| Compound | Symmetry | System | experimental value | Functional | Cell volume per atom [Å^3/atom] |
|---|---|---|---|---|---|
| MnO₂ (manganese(IV) oxide) | P4₂nm | pressurized to 8 GPa | MnO2 (P42/mnm) at ambient pressure: volume 9.21 Å³/atom (diffraction) | GGA-PBE | 9.1 |
| Fe₃Mn | Pmm2 | -0.8% equibiaxial strain in (010) | - | MEAM (force field) | 11.8 |